1. PbSiF6 in R-3: r2SCAN atomic volume 12 Å3/atom
2. Lu4Ge2O in I4/mmm, #139: r2SCAN atomic volume 21 Å3/atom
3. LiCuAuSn in P-3m1: r2SCAN atomic volume 17 Å3/atom
4. BeWB in P4/nmm, #129: r2SCAN atomic volume 9 Å3/atom
5. LaCuPt2Se4 in P42/mmc: r2SCAN+rVV10 atomic volume 22 Å3/atom
6. Ca2BN2Br in R-3m, #166: HSE06 atomic volume 19 Å3/atom
7. Fe2CuBiPbSe6 in Cm, #8: r2SCAN atomic volume 25 Å3/atom
8. CrHgF5 in C2/c, #15: r2SCAN+U atomic volume 14 Å3/atom
9. AuTlI2 in C2/m, #12: HSE06 atomic volume 48 Å3/atom
10. Cr2AsO6 in C2/m: r2SCAN atomic volume 9 Å3/atom
11. sodium cobalt oxide (NaCoO2) in Pna21, #33: r2SCAN atomic volume 13 Å3/atom
12. FeCaF4 in I4/mcm, #140: r2SCAN+U atomic volume 13 Å3/atom
13. PbAgF7 in P-1, #2: HSE06 atomic volume 17 Å3/atom
14. In5Ni8Ti3 in Pm-3m, #221: r2SCAN atomic volume 14 Å3/atom
15. RhBi3 in Pnma: PBE atomic volume 28 Å3/atom
16. Rb3CoFe3O8 in P1: r2SCAN+U atomic volume 18 Å3/atom
17. CaBe2N2 in Pnma: PBE atomic volume 9 Å3/atom; vs experimental value: CaBe2N2 (I4/mcm): volume = 10.64 Å³/atom (diffraction)
18. BPO3F2 in Cc: PBE atomic volume 13 Å3/atom
19. CrLiK2Cl6 in P-3m1, #164: r2SCAN+U atomic volume 25 Å3/atom
20. PbTl2Sb2O5 in Cm, #8, ISPIN = 1: vdW-DF-cx atomic volume 21 Å3/atom
21. AgCsCl2 in C2/c, #15: r2SCAN atomic volume 32 Å3/atom; vs experimental value: AgCsCl2 (Cmcm): volume = 29.84 Å³/atom (diffraction)
22. VTi2N3 in Immm, #71: PBE atomic volume 9 Å3/atom
23. fcc copper: r2SCAN atomic volume 11 Å3/atom; vs experimental value: volume = 11.79 Å³/atom (293 K, diffraction)
24. K2Te2O7 in Imma, #74: r2SCAN atomic volume 14 Å3/atom